First-principles data

| crystal | case | theory | computed direct band gap [eV] | measured |
|---|---|---|---|---|
| h-gallium telluride | - | HSE06+D3(BJ) | 1.484 | GaTe (P63/mmc): smallest direct gap 1.45 eV (film, optical transmission) |
| rhombohedral alite (tricalcium silicate) | -3.6% biaxial strain in the (10-10) plane | r²SCAN | 3.726 | - |